Simulation summary

Ga2GeO5 (space group C2/c, #15) / DFT (r2SCAN) (remark: doubtful) / hole effective mass (harmonic mean over directions): 2.202 m_0
Ge2Bi2Se5, two-dimensional structure / DFT-LDA / hole effective mass (harmonic mean over directions): 0.718 m_0
sodium manganese(III) oxide (space group P-1, #2) / PBEsol+DMFT / maximum dynamically screened moment of a d shell in the paramagnetic state: 3.891 μ_B / largest unscreened (instantaneous) d-shell local moment: 3.970 μ_B
elemental sulfur (space group P21/c, #14), under 6 GPa pressure / HSE06+D3 / mean atomic volume: 20.0 Å^3/atom [experiment: S (Fddd) at ambient pressure: volume = 26.15 Å³/atom (293 K, diffraction)]
TaWS5 (space group C2/c), at 4.5 GPa / DFT (r2SCAN) / DOS within ~0.4 eV of E_F: 0.481 states/eV per atom
TaNbN2 (space group Pmma, #51) / TM / formation energy per atom: -1.23 eV/atom
Y3Rh2CuIn3 (space group P-62m, #189) / PET-OMAD-S (machine-learned potential) / bulk modulus B: 93 GPa
chalcopyrite-type CuPN2 / DFT (PBEsol) / m_e*: 0.42 m_0
Hg5SnSe4Te2 (space group Pm, #6), lattice parameters set to Pb5SnSe4Te2 values / BLYP / DOS within ~0.4 eV of E_F: 0.429 states/eV per atom
SrRuTeO6 (space group P312, #149) / DFT (PBEsol) / total magnetic moment per atom: 0.22 μ_B/atom
Nb2Ti3N5 (space group P-6m2, #187) / DFT (r2SCAN) / density: 6.459 g/cc / average nearest-neighbor distance: 2.177 Å / lattice constant a: 2.924 Å / cell parameter along the c axis: 13.87 Å / avg. NN distance at the Ti site (6 neighbors): 2.173 Å
MnNi5Zn6 (space group Immm, #71) / vdW-DF-cx / DOS within ~0.4 eV of E_F: 0.443 states/eV per atom / spin polarisation in the vicinity of the Fermi level: -22.53 % / largest single-site spin moment (m_max): 3.083 μ_B
MgHgZn3S5 (space group Imm2, #44), lattice parameters set to MgHgZn3Se5 values / hybrid DFT (HSE06) / calculated smallest valence-to-conduction band gap at the same k-point: 1.960 eV
Ba4BiI5 (space group Immm) / hybrid DFT (HSE06) / calculated bandgap: 1.88 eV
Fr3CsBrCl3 (space group Amm2) / DFT (r2SCAN) / formation energy per atom: -2.14 eV/atom
titanium(IV) carbide (space group P-6m2, #187), lattice parameters set to MoC values / HSE03 / calculated bandgap: 0.00 eV
TaGe (space group Fm-3m) / DFT (PBEsol) / mean atomic volume: 17.6 Å^3/atom
VMnAl2 (space group P4/mmm), +3% biaxial strain in the (001) plane, other dimensions held / PBEsol+SOC / DOS within ~0.2 eV of E_F: 0.760 states/eV per atom / largest single-site spin moment (m_max): 2.357 μ_B / largest magnitude of the atomic orbital moment μ_L: 0.026 μ_B
Mg3PtPd8 (space group R-3m) / PET-OMAD-S (machine-learned potential) / bulk modulus B: 144 GPa
RhPdBi (space group P4/nmm, #129) / SCAN+rVV10 / formation energy per atom: -0.12 eV/atom
Sn2GePb (space group P-6m2, #187), biaxially strained by -0.8% in the (10-10) plane / SevenNet-0 (machine-learned potential) / mean atomic volume: 35.1 Å^3/atom
AgAu3In4O8 (space group Imm2, #44) / MACE-MPA-0 (machine-learned potential) / formation energy per atom: -1.14 eV/atom
Rb2Na2Pb4SbAs3 (space group Cm, #8), biaxially strained by +1% in the (001) plane / DFT (r2SCAN) / hole effective mass (harmonic mean over directions): 0.413 m_0 / energy relative to the unstrained structure: 0.926 meV per atom / mean biaxial stress (tension positive): 0.436 GPa
CoNi5 (space group P2/m, #10) / DFT (PBEsol) / lattice constant a: 4.247 Å / unit-cell parameter b: 2.440 Å / cell parameter along the c axis: 6.002 Å / density: 9.408 g/cc / average nearest-neighbor distance: 2.437 Å / conventional unit-cell parameter β: 90.24 degrees
NaLiTa2S4 (space group P-3m1, #164) / r2SCAN+D3(BJ) (remark: without LO-TO splitting) / ω_max(Γ): 447 1/cm
SrMgSn2Se4 (space group Cmmm, #65), biaxially strained by +3% in the (100) plane / DFT (r2SCAN) / reflectivity at 589 nm: 47.64 % / optical constant n at 193 nm: 1.473 / imaginary refractive index (193 nm): 1.732
Co3NiAl2 (space group Cm, #8) / TM / total magnetic moment per atom: 0.54 μ_B/atom
CsInMo2O8 (space group P-3m1, #164), under uniaxial strain of +1.2% in the [11-20] direction / DFT (r2SCAN) (remark: doubtful) / hole effective mass (harmonic mean over directions): 3.404 m_0
Fe5SbAs3 (space group Imm2, #44) / DFT (PBEsol) / calculated bandgap: 0.00 eV
BeMnS2 (space group I-42d, #122), under 4.5 GPa pressure / DFT (r2SCAN) / hole effective mass (harmonic mean over directions): 1.628 m_0 / largest single-site spin moment (m_max): 4.215 μ_B / median energy of optical transitions: 6.746 eV
magnetite (triiron tetraoxide), under uniaxial strain of +1% in the [110] direction / MS-PBEl / total magnetic moment per atom: 0.57 μ_B/atom [experiment: unstrained Fe3O4 (inverse spinel, Fd-3m): saturation moment per atom = 0.583 μB]
Ga2Al4P3Sb3 (space group P-4m2, #115) / DFT (r2SCAN) / lattice constant a: 4.106 Å / cell parameter along the c axis: 17.48 Å / density: 3.974 g/cc / average nearest-neighbor distance: 2.472 Å